Simulation summary

formula	space group	experiment	theory	result
Ca2Pd2Cu	Fdd2	-	r²SCAN	ΔHf -0.6 eV per atom
V12Al3Ge	Pmmm	-	r²SCAN	max. atomic-sphere spin moment ms 1.14 μ_B
rock-salt SrTe	-	density = 4.83 g/cm³ (rock-salt), bulk modulus = 40 GPa (powder, high-pressure X-ray diffraction)	r2SCAN+rVV10	shear modulus of elasticity 23.3 GPa; tensile modulus 57.8 GPa; lateral contraction ratio ν 0.24; crystal density 4.83 g/cm³; K 36.7 GPa; universal elastic anisotropy index 1.0
Sr2ZnGa3Ge4	P-4m2	-	r²SCAN	shear modulus of elasticity 27.7 GPa; tensile modulus 72.1 GPa; lateral contraction ratio ν 0.30; crystal density 5.74 g/cm³; K 61.0 GPa; universal elastic anisotropy index 1.4
stillwellite-type LaSiBO5	P31	-	r²SCAN	per-atom electron population of the occupied La(5d) states 1.0; barycentre of the filled part of the La 5d band referenced to the valence band edge Ev -2.96 eV; per-atom electron population of the occupied La(4f) states 0.2; barycentre of the filled part of the La 4f band referenced to the valence band edge Ev -2.00 eV; per-atom electron population of the occupied Si(3p) states 0.9; barycentre of the filled part of the Si 3p band referenced to the valence band edge Ev -4.26 eV
Sc2Co3Pt	P63/mmc	-	r²SCAN	⟨V_Bader⟩(Sc) 10.7 Å³; ⟨V_Bader⟩(Co) 14.5 Å³; ⟨V_Bader⟩(Pt) 23.0 Å³
ordered Mg0.5Hg0.5Se	Pmn21	-	r2SCAN+rVV10 shifted to the HSE06 gap	real part of the refractive index for E ∥ a at 589 nm 2.88; refractive index along the b axis at 589 nm 2.79; c-axis refractive index at 589 nm 2.81
RbTaB2O6	Pmn21	-	r²SCAN	V/N 14 Å3/atom
Zr6AlSn	P-6m2	-	r²SCAN	DOS at EF with SOC 0.59 per eV per atom
MgV2O5	Cmcm	-	HSE	calculated minimum direct energy gap 3.87 eV
Ti2IrPdCu2In2	P-4m2	-	r²SCAN	Im ε_inter at ħω = 0.5 eV 19; Im ε_inter at ħω = 0.75 eV 10; Im ε_inter at ħω = 1 eV 42; Im ε_inter at ħω = 1.25 eV 27; Im ε_inter at ħω = 1.5 eV 26; Im ε_inter at ħω = 2 eV 19
K2PuHfO6	Fm-3m	-	r2SCAN+U	⟨V_Bader⟩(K) 17.0 Å³; ⟨V_Bader⟩(Pu) 13.6 Å³; ⟨V_Bader⟩(Hf) 10.0 Å³; ⟨V_Bader⟩(O) 14.2 Å³
RhV2S6	C2/m	-	r2SCAN+rVV10	reflectivity for light of wavelength 450 nm 39 %; reflectivity for light of wavelength 550 nm 39 %; reflectivity for light of wavelength 633 nm 41 %; reflectivity for light of wavelength 650 nm 42 %
K2PaPuSe4	P2/m	-	r2SCAN+rVV10	N(EF) 0.61 per eV per atom
C8H12HgN2S2	C2/c	-	r2SCAN+rVV10	shear modulus of elasticity 6.3 GPa; tensile modulus 16.9 GPa; lateral contraction ratio ν 0.33; crystal density 2.62 g/cm³; K 16.3 GPa; universal elastic anisotropy index 3.5
Cu4Au	C2/m	-	r²SCAN	shear modulus of elasticity 42.9 GPa; tensile modulus 118 GPa; lateral contraction ratio ν 0.38; crystal density 11.7 g/cm³; K 158 GPa; universal elastic anisotropy index 2.5